How well do first-principles methods describe La7Ir3 (P63mc)?

Lattice constant c
- calculated, r2SCAN: 6.62 Å
- calculated, PBE: 6.575 Å
- expt.: 6.469 Å (hexagonal Th7Fe3 type, diffraction)
- expt.: 6.473 Å (D10_2)
- expt.: 6.478 Å (hexagonal Th7Fe3-type, powder x-ray diffraction)

Lattice constant a
- calculated, r2SCAN: 10.15 Å
- calculated, PBE: 10.22 Å
- expt.: 10.238 Å (hexagonal Th7Fe3 type, diffraction)

Debye temperature
- calculated, r2SCAN: 147 K
- expt.: 163 K (hexagonal Th7Fe3-type, single crystal, calorimetric, heat capacity fit above Tc)